Compound & Symmetry & Theory & V/N [Å³/atom] & expt. \\
\hline
PbSi3 & P-4m2, No. 115 & r²SCAN+rVV10 & 24 & - \\
SnSb4Se5S2 & P-3m1, No. 164 & r²SCAN+rVV10 & 26 & - \\
Hf2TiO6 & Pbcn, No. 60 & r²SCANh & 11 & - \\
AgMgInSe3 & Cm & DFT (r2SCAN) & 27 & - \\
CuHgS2 & I-42d, No. 122 & hybrid DFT (HSE06) & 21 & - \\
Mn3Fe3(PO4)4 & P21, No. 4 & DFT (r2SCAN) & 12 & - \\
Ra3Ga & P63/m, No. 176 & DFT (r2SCAN) & 50 & - \\
Ca2CdZn2S5 & I-4m2, No. 119 & DFT (r2SCAN) & 25 & - \\
La4O4Se3 & Amm2, No. 38 & r²SCAN+rVV10 & 21 & volume = 21.19 Å³/atom (diffraction) \\
Cu2ZnSnTeSe3 & P1, No. 1 & DFT (r2SCAN) & 24 & - \\
Ba2Ag3InSn4 & P-4m2, No. 115 & DFT (r2SCAN) & 28 & - \\
Pr2Co14Al3 & R-3m, No. 166 & DFT (r2SCAN) & 14 & - \\
TaFePt6 & P4/mmm, No. 123 & DFT (r2SCAN) & 15 & - \\
Cu2Mg3(AsO4)4 & P1, No. 1 & r²SCAN+U & 12 & - \\
BeZnGe2As4 & I-4, No. 82 & DFT (r2SCAN) & 21 & - \\
In5Bi2Te & Cm, No. 8 & r²SCAN+rVV10 & 29 & - \\